DFT results

Q: What does HSE06+D3 give for copper iodide (CuI) in P-3m1, trigonal (remark: without LO-TO splitting)?
A: The highest optical phonon frequency at Γ is 153 cm^-1.
In experiments on CuI (F-43m), the highest zone-centre phonon is 133 cm⁻¹ (single crystal, 80 K, Raman).

Task: estimate the DFT (LDA) result for tantalum tungsten silicide (TaW2Si6) in C222, orthorhombic (remark: doubtful: it includes the strain energy of another functional's geometry).
Answer: E_f -0.4 eV/atom

Q: What does DFT (r2SCAN) give for ordered Mg0.25Cd0.5Hg0.25S in I-42m, tetragonal?
A: The volume is 25 Å³/atom.

Q: What does DFT (r2SCAN) give for intermetallic MgTaIr2 in Pmmm, orthorhombic?
A: The lowest optical-branch frequency at the BZ center (negative for an imaginary mode) is 97.74 cm^-1.

Q: What does DFT (r2SCAN) give for Lu2O2Te in P-3m1, trigonal (under biaxial strain of +1% in the (10-10) plane, other dimensions fixed)?
A: The computed band gap is 0.6 eV.

Q: What does hybrid DFT (HSE06) give for Cs4KF5 in I4?
A: The CBM effective mass is 0.43 m₀.

Q: What does SevenNet-0 (machine-learned potential) give for intermetallic TiCu2Ga in F-43m, cubic?
A: The lowest optical-branch frequency at the BZ center (negative for an imaginary mode) is 106.7 cm^-1.

Task: estimate the hybrid DFT (HSE06) result for intermetallic VPd2Cu in I4/mmm, tetragonal.
Answer: E_f -0.4 eV/atom

Q: What does DFT (LDA) give for intermetallic CaGa3Al4 in P4/mmm, tetragonal (same cell size and shape as SrGa3Al4)?
A: The DOS near EF (about ±0.2 eV) is 0.274 states/eV per atom.

Task: estimate the DFT (PBEsol) result for ordered ZnS0.75Se0.25 in P-4m2, tetragonal (under 16 GPa).
Answer: lowest optical-branch frequency at the BZ center (negative for an imaginary mode) 41.31 cm^-1, ε∞ (isotropic average) 6.425, polarization-averaged long-wavelength refractive index 2.535 and refractive index difference ne − no -0.004

Q: What does mBEEF give for vanadium telluride (VTe2) in P-3m1, trigonal (remark: doubtful: the cells may be in different spin or electronic states, so their differences needn't come from the stated change)?
A: The net magnetic moment μ is 0.4 μ_B/atom.

Q: What does DFT (LDA) give for Ba2In3Ge in R-3m?
A: The elastic stiffness coefficient c33 is 72.41 GPa, the elastic stiffness coefficient c44 is 28.97 GPa, the Poisson's ratio (Voigt–Reuss–Hill average) is 0.231, the vL (polycrystal) is 3.451 km/s, the transverse wave speed cT in a polycrystalline solid is 2.041 km/s and the elastic Debye temperature θD is 223.4 K.

Task: estimate the PET-MAD-S 1.6 (machine-learned potential) result for intermetallic Zr2Ga in I4/mcm, tetragonal.
Answer: E_f -0.6 eV/atom
When Zr2Ga (I4/mcm) is measured, the formation enthalpy is -160.2 kJ/mol (powder, high-temperature direct synthesis calorimetry).

Q: What does r2SCAN+rVV10 give for FeC2N2S2 in C2/m, monoclinic (remark: not the ground state)?
A: The volume is 16 Å³/atom.
Experimentally, it has a volume of 16.92 Å³/atom (10 K, diffraction).

Task: estimate the DFT (PBEsol) result for Ca2CuAl7 in P4mm.
Answer: E_f -0.3 eV/atom

Task: estimate the DFT (PBEsol) result for scandium germanide (ScGe2) in Cmcm, orthorhombic (uniaxial strain ε = +1.2% along [001]).
Answer: volume 18 Å³/atom